Computed values

* moganite (SiO2), (001) slab, 13.7 Å slab: DFT (PBEsol) calculated smallest valence-to-conduction band gap at the same k-point 1.985 eV [measured: bulk SiO2 (P42/mnm): optical gap = 8.75 eV (single crystal, 290 K, optical absorption threshold)]
* hexagonal CdS, (10-10) slab, 7.2 Å slab: DFT (PBE) calculated smallest valence-to-conduction band gap at the same k-point 1.668 eV [measured: bulk CdS (wurtzite, P63mc): band gap = 2.41 eV (300 K)]
* Ge-I, (001) slab, hydrogen-terminated film, 7.1 Å thick: DFT (PBEsol) calculated smallest valence-to-conduction band gap at the same k-point 1.473 eV
* monoclinic Al8Te2Se3S3 (#8): HSE06@PBE calculated smallest valence-to-conduction band gap at the same k-point 1.921 eV
* hexagonal Li3P (#194), (11-20) slab, 10.6 Å slab: HSE06@PBE calculated smallest valence-to-conduction band gap at the same k-point 1.619 eV
* orthorhombic Pb3SSe2 (#71), (001) slab, 13.0 Å slab: DFT (PBE) calculated smallest valence-to-conduction band gap at the same k-point 0.978 eV
* monoclinic WSeTe (#6), ultrathin sheet, 1 layer thick: HSE06@PBE calculated smallest valence-to-conduction band gap at the same k-point 1.716 eV
* HfZrO4 (Pmmn): HSE06@PBE calculated smallest valence-to-conduction band gap at the same k-point 6.209 eV
* wurtzite AlAs (P63mc), (10-10) surface, 17.4 Å film: DFT (PBEsol) calculated smallest valence-to-conduction band gap at the same k-point 1.591 eV [measured: bulk AlAs (F-43m): smallest direct gap = 3.0 eV (298 K)]
* orthorhombic TlGaAlP3 (#44), (010) slab, 6.0 Å slab: r²SCAN+D3(BJ) calculated smallest valence-to-conduction band gap at the same k-point 1.115 eV
* Ga2AsBi (R3m), (11-20) surface, 4.2 Å film: revPBE calculated smallest valence-to-conduction band gap at the same k-point 1.571 eV
* monoclinic Ga2AlAs3 (#8): HSE06@PBE calculated smallest valence-to-conduction band gap at the same k-point 1.500 eV